First-principles data

1. Ni6InAs (space group P4/mmm), -1.5% biaxial strain in the (001) plane: PBE lattice parameter along the a axis 3.616 Å, cell parameter along the c axis 7.432 Å, density 9.258 g/cc, average nearest-neighbor distance ⟨dNN⟩ 2.524 Å, minimum first-shell distance around In 2.557 Å, longest In–X distance (X = first-shell neighbor) 2.674 Å
2. ScAlO3 (space group R-3), under an applied pressure of 4.5 GPa: PBEsol lattice parameter along the a axis 5.006 Å, cell parameter along the c axis 13.58 Å, density 4.055 g/cc, average nearest-neighbor distance ⟨dNN⟩ 1.908 Å, mean bond length between the Sc site and its 6 nearest neighbours 2.105 Å [expt.: ScAlO3 (perovskite, Pnma) at ambient pressure: density 4.28 g/cm³]
3. YSc2In2N5 (space group R-3m), -0.5% biaxial strain in the (0001) plane: PBE lattice parameter along the a axis 3.314 Å, cell parameter along the c axis 39.93 Å, density 6.274 g/cc, average nearest-neighbor distance ⟨dNN⟩ 2.318 Å, minimum first-shell distance around N 2.276 Å, longest N–X distance (X = first-shell neighbor) 2.364 Å
4. W2Se3Te, sheet, -1.5% uniaxial strain in its plane, at right angles to a shortest lattice vector: PBEsol lattice parameter along the a axis 3.333 Å, lattice parameter b 5.659 Å, average nearest-neighbor distance ⟨dNN⟩ 2.544 Å, vertical height h between the lowest and highest atoms 3.572 Å, minimum first-shell distance around W 2.510 Å, longest W–X distance (X = first-shell neighbor) 2.701 Å
5. rhombohedral Bi2Se3 (space group R-3m), under an applied pressure of 3 GPa: PBE+D3(BJ) lattice parameter along the a axis 4.078 Å, cell parameter along the c axis 27.55 Å, density 8.224 g/cc, average nearest-neighbor distance ⟨dNN⟩ 2.874 Å, minimum first-shell distance around Se 2.837 Å, longest Se–X distance (X = first-shell neighbor) 3.023 Å [expt.: Bi2Se3 (R-3m) at ambient pressure: density 7.51 g/cm³ (298 K); Bi2Se3 (Sb2Te3 type, R-3m) at ambient pressure: a = 4.14, c = 28.6 Å]
6. rutile VO2 (space group P4_2/mnm), under biaxial strain of +0.5% in the (001) plane: r2SCAN (remark: doubtful) lattice parameter along the a axis 4.593 Å, cell parameter along the c axis 2.762 Å, density 4.728 g/cc, average nearest-neighbor distance ⟨dNN⟩ 1.904 Å, minimum first-shell distance around O 1.904 Å, longest O–X distance (X = first-shell neighbor) 1.937 Å [expt.: unstrained VO2 (C4 (rutile type), P42/mnm): density 4.65 g/cm³; unstrained VO2 (rutile R, P42/mnm): a = 4.55, c = 2.86 Å (high-temperature phase)]
7. Pt2Al3 (space group P-3m1): PBE lattice parameter along the a axis 4.239 Å, cell parameter along the c axis 5.239 Å, density 9.597 g/cc, average nearest-neighbor distance ⟨dNN⟩ 2.532 Å [expt.: a = 4.208, c = 5.172 Å (Ni2Al3 type); Pt2Al3 (phase not stated): density 9.862 g/cm³ (phase stable below 1794 K, X-ray)]
8. SnPtSe4 (space group P-3m1): PBE+D3(BJ) lattice parameter along the a axis 3.812 Å, cell parameter along the c axis 10.74 Å, density 7.734 g/cc, average nearest-neighbor distance ⟨dNN⟩ 2.631 Å, minimum first-shell distance around Se 2.535 Å, longest Se–X distance (X = first-shell neighbor) 2.726 Å
9. Cs2HgInF6 (space group Fm-3m), under an applied pressure of 3 GPa: PBEsol lattice parameter along the a axis 9.052 Å, density 6.227 g/cc, average nearest-neighbor distance ⟨dNN⟩ 2.338 Å, mean bond length between the In site and its 6 nearest neighbours 2.074 Å
10. Eu5Au2Sb (space group I4/mcm): PBE+U lattice parameter along the a axis 8.386 Å, cell parameter along the c axis 14.89 Å
11. MnZn4S5 (space group P3m1), ordered, space group P3m1, 20% unlike pairs: PBE lattice parameter along the a axis 3.867 Å, cell parameter along the c axis 31.75 Å, density 3.852 g/cc, average nearest-neighbor distance ⟨dNN⟩ 2.364 Å
12. Y2TaNbO8 (space group C2), +1.5% uniaxial strain along [001]: PBEsol lattice parameter along the a axis 7.006 Å, lattice parameter b 10.86 Å, cell parameter along the c axis 5.122 Å, density 6.603 g/cc, average nearest-neighbor distance ⟨dNN⟩ 1.958 Å, minimum first-shell distance around O 1.852 Å
13. alpha-Ge3N4: PBEsol lattice parameter along the a axis 8.230 Å, cell parameter along the c axis 5.952 Å, density 5.212 g/cc, average nearest-neighbor distance ⟨dNN⟩ 1.836 Å, minimum first-shell distance around N 1.829 Å, longest N–X distance (X = first-shell neighbor) 1.852 Å [expt.: a = 8.202, c = 5.941 Å (powder), density 5.25 g/cm³ (α)]
14. WMoSTe3 (space group P3m1), under biaxial strain of +1.2% in the (0001) plane: rev-vdW-DF2 lattice parameter along the a axis 3.481 Å, cell parameter along the c axis 13.54 Å, density 8.116 g/cc, average nearest-neighbor distance ⟨dNN⟩ 2.644 Å, minimum first-shell distance around Mo 2.471 Å, longest Mo–X distance (X = first-shell neighbor) 2.741 Å
15. Ni5Cu3In4 (space group P3m1), -1% [0001] uniaxial strain: PBEsol lattice parameter along the a axis 4.251 Å, cell parameter along the c axis 10.46 Å, density 9.568 g/cc, average nearest-neighbor distance ⟨dNN⟩ 2.553 Å, minimum first-shell distance around Ni 2.541 Å, longest Ni–X distance (X = first-shell neighbor) 3.051 Å
16. NiHfO3 (space group R-3), spin-restricted: PBE lattice parameter along the a axis 5.316 Å, cell parameter along the c axis 13.84 Å, density 8.385 g/cc, average nearest-neighbor distance ⟨dNN⟩ 2.045 Å